Calculated properties

crystal & space group & functional & remark & result & experiment \\
\hline
wurtzite aluminium nitride & - & BEEF-vdW & - & atomic volume 10.7 Å^3/atom & volume 10.43 Å³/atom (diffraction) \\
monoclinic sodium metathioantimonite & - & r²SCAN & - & E$_{form}$ -0.81 eV/atom & - \\
AuCu3-type LaPd$_3$ & - & PBE+D3 & - & atomic volume 18.1 Å^3/atom & volume 18.98 Å³/atom (diffraction) \\
CaMg$_2$Bi$_2$ & P$\bar{3}$m1 & vdW-DF-cx & - & lattice constant a 4.746 Å; c 7.602 Å & a = 4.733, c = 7.678 Å (CaAl2Si2 type, trigonal, 300 K, neutron powder diffraction) \\
thallium lead triiodide & Cmcm & vdW-DF2 & - & calculated bandgap energy 2.04 eV & band gap 2.3 eV (indirect) \\
Cu & Fm-3m & AM05 & - & bulk modulus K 166 GPa & bulk modulus 140 GPa (293 K, soft) \\
K$_3$Ta$_2$AsS$_{11}$ & Cc & vdW-DF-cx & - & calculated smallest direct band-gap energy E$_g$,dir 1.83 eV & optical gap 2.21 eV (powder, electronic absorption spectroscopy) \\
Ca3Cr2Si3O12 & Ia-3d & LDA & - & lattice constant a 11.836 Å & a = 11.97 Å (uvarovite) \\
vacancy-ordered double perovskite rubidium hexabromostannate(IV) & Fm$\bar{3}$m & B3LYP & - & calculated bandgap energy 2.69 eV & - \\
cervantite (antimony dioxide) & - & SCAN & - & calculated bandgap energy 2.56 eV & band gap 3.26 eV (powder, UV-vis absorption at room temperature) \\
tetraindium triselenide & Pnnm & B3LYP & it relaxed far from the starting structure & lattice constant a 12.808 Å; b lattice parameter 17.054 Å; c 4.161 Å & a = 15.287, b = 12.306, c = 4.08 Å (powder X-ray diffraction, on the paper's own axes) \\
defect stannite HgIn$_2$Te$_4$ & - & optB88-vdW & - & lattice constant a 6.283 Å; c 12.778 Å & a = 6.186, c = 12.37 Å (defect stannite) \\
full-Heusler Co$_2$VGa & - & PBEsol & - & lattice constant a 5.685 Å & a = 5.779 Å (Heusler) \\
Tl$_2$Hg$_3$Te$_4$ & C2/c & PBE0 & - & calculated smallest direct band-gap energy E$_g$,dir 2.15 eV & optical gap 0.9 eV (at an unstated temperature) \\
L12 Fe3Pt & Pm-3m & vdW-DF2 & - & net spin moment 2.13 Bohr magnetons per atom & saturation moment per atom 2.15 μB \\
Ag2MoO4 & Fd-3m & PBE+U & without LO-TO splitting & highest-frequency Γ mode without LO–TO splitting 834 1/cm & highest zone-centre phonon 872 cm⁻¹ (powder, 295 K, micro-Raman) \\
schreibersite (triiron phosphide) & - & PBE0 & - & net spin moment 2.24 Bohr magnetons per atom & saturation moment per atom 1.35 μB \\
In$_2$BP$_3$O$_{12}$ & P6$_3$/m & revPBE+D3 & - & E$_{form}$ -2.01 eV/atom & - \\
Cd$_{12}$Ge$_{17}$B$_8$O$_{58}$ & P$\bar{4}$ & r²SCAN & - & energy required to separate the solid into free neutral atoms 4.97 eV/atom & - \\
CaCu5-type lanthanum pentanickel & P6/mmm & RPBE & - & atomic volume 14.8 Å^3/atom & volume 14.42 Å³/atom (diffraction) \\
brownmillerite-type dicalcium ferrite & - & PBEsol & - & aggregate shear modulus 50.2 GPa; E$_{iso}$ 133 GPa; effective isotropic Poisson ratio 0.329; elastic constant C$_{11}$ 187 GPa; elastic constant C$_{12}$ 95.9 GPa; elastic constant C$_{13}$ 91.6 GPa & - \\
rock-salt LaS & Fm-3m & r²SCAN+D4 & - & long-wavelength transverse optical (TO) phonon frequency 262 1/cm & - \\
gamma′-Fe4N & Pm-3m & B3LYP & - & net spin moment 2.19 Bohr magnetons per atom & saturation moment per atom 1.78 μB (0 K, absolute saturation) \\
cubic Laves phase lanthanum dialuminide & Fd$\bar{3}$m & RPBE & - & E$_{form}$ -0.49 eV/atom & formation enthalpy -150.7 kJ/mol \\